PBE run on wurtzite cadmium telluride (P63mc, No. 186) finished: E − EZB = 4.01 meV atom⁻¹
r2SCAN run on Ag1 Al1 Cu1 Ti1 (P4mm, No. 99) finished: phonon-limited in-plane resistivity ρab at room temperature = 15.48 micro-ohm cm, ρc (phonon-limited, 300 K) = 21.12 micro-ohm cm, electron mean free path (EMFP) at room temperature = 7.072 nm
PBEsol on HSE06 bands+SOC run on GaAlN2 (R3m) finished: isotropic average of the electron mobility at room temperature = 1312 cm² V⁻¹ s⁻¹, μe in the basal plane at room temperature = 1306 cm² V⁻¹ s⁻¹, electron mobility μe in the c direction at room temperature = 1325 cm² V⁻¹ s⁻¹, electron mobility along the stress direction at room temperature = 1306 cm² V⁻¹ s⁻¹, mean transverse electron mobility (⊥ to the loading axis, 300 K) = 1316 cm² V⁻¹ s⁻¹, isotropically averaged hole mobility (T = 300 K) = 60.85 cm² V⁻¹ s⁻¹ [experimental value: Al0.5Ga0.5N (alloy, P63mc): electron mobility 33.6 cm²/(V s) (film, doped, 1.4e+18 carriers per cm³, 295 K, Hall mobility, van der Pauw Hall effect); Al0.5Ga0.5N (alloy, wurtzite, P63mc): hole mobility 2.7 cm²/(V s) (film, 2.2e+17 carriers per cm³, p-type, Mg-doped, on AlN/sapphire template)]
AM05 run on C2 Hf1 Si1 (P3m1, No. 156) (remark: doubtful: it includes the strain energy of another functional's geometry) finished: E_form = 0.0 eV atom⁻¹